First-principles data

ordered GaSe<sub>0.5</sub>S<sub>0.5</sub> in No. 187, P-6m2 order with 33% unlike pairs by MACE-MPA-0+D3(BJ) (machine-learned potential) => cell volume per atom 23.5 Å³/atom
chalcopyrite AgGaS<sub>2</sub> in No. 122, started as Cc by DFT (PBE) => cell volume per atom 22.1 Å³/atom; vs measured: volume 21.15 Å³/atom (diffraction)
Pb<sub>2</sub>SnSe<sub>2</sub>Te in No. 107 by DFT (PBE) => cell volume per atom 31.6 Å³/atom
W<sub>2</sub>MoSi<sub>6</sub> in No. 12, -3% biaxial strain in the (001) plane by DFT (PBE) => cell volume per atom 13.0 Å³/atom
NaLaSn<sub>2</sub>O<sub>6</sub> in No. 121 by MACE-MPA-0 (machine-learned potential) => cell volume per atom 13.3 Å³/atom
1T-PtSe2 in P-3m1 by PBE+D3(BJ) => cell volume per atom 19.8 Å³/atom; vs measured: volume 20.18 Å³/atom (diffraction)
D023 TiAl<sub>3</sub> in No. 139 by DFT (PBEsol) => cell volume per atom 15.4 Å³/atom
LaRh<sub>2</sub>Ge<sub>2</sub> in No. 139, at 8 GPa by DFT (LDA) => cell volume per atom 16.9 Å³/atom
Na2ZnSiO4 in Pc, +2.4% biaxial strain in the (001) plane by DFT (r2SCAN) => cell volume per atom 12.7 Å³/atom; vs measured: unstrained Na2ZnSiO4 (Pc): volume 12.51 Å³/atom (diffraction)
GaAl<sub>2</sub> in No. 164 by DFT (PBEsol) => cell volume per atom 16.7 Å³/atom
ordered Ga<sub>0.75</sub>Al<sub>0.25</sub>As in No. 9 by PET-OMat-S (machine-learned potential) => cell volume per atom 23.7 Å³/atom
tetragonal SnRuSr2O6 in I4/m, -2.4% uniaxial strain along [100] by DFT (PBE) (remark: not the ground state) => cell volume per atom 13.1 Å³/atom
SbGa2BN4 in Cm, at 5 GPa by DFT (PBE) => cell volume per atom 11.1 Å³/atom
ordered AlAs<sub>0.5</sub>Sb<sub>0.5</sub> in No. 160 by DFT (LDA) => cell volume per atom 25.3 Å³/atom
ordered PdGe<sub>0.5</sub>Si<sub>0.5</sub> in No. 99 by DFT (PBEsol) => cell volume per atom 14.7 Å³/atom
AlNbO4 in P21/c by SevenNet-0 (machine-learned potential) => cell volume per atom 9.6 Å³/atom
ordered Ta<sub>0.6</sub>Nb<sub>0.4</sub>C in No. 166, +1% uniaxial strain along [11-20] by PET-OMat-S (machine-learned potential) => cell volume per atom 11.4 Å³/atom
TaN in No. 194 by DFT (PBE) => cell volume per atom 10.8 Å³/atom; vs measured: volume 9.89 Å³/atom (diffraction)
TiMoN2 in P63/mmc, at 16 GPa by WC => cell volume per atom 9.3 Å³/atom
Co3Au3Sn2 in Amm2 by PET-OMat-S (machine-learned potential) (remark: doubtful: it relaxed to a cell whose proportions differ from the given one's by over 8%) => cell volume per atom 17.4 Å³/atom
Zn<sub>3</sub>S<sub>2</sub>Se in No. 156, P3m1 order with 33% unlike pairs by PBEsol+D3(BJ) => cell volume per atom 19.7 Å³/atom
IrO2 in P42/mnm, +0.5% biaxial strain in the (110) plane by MACE-MPA-0 (machine-learned potential) => cell volume per atom 11.2 Å³/atom; vs measured: unstrained IrO2 (P42/mnm): volume 10.68 Å³/atom (diffraction)
LiICl2 in R-3m by PBEsol+D3(BJ) => cell volume per atom 28.8 Å³/atom
WMoS2Se2 in P3m1, +1.2% biaxial strain in the (0001) plane by SevenNet-l3i5+D3(BJ) (machine-learned potential) => cell volume per atom 19.2 Å³/atom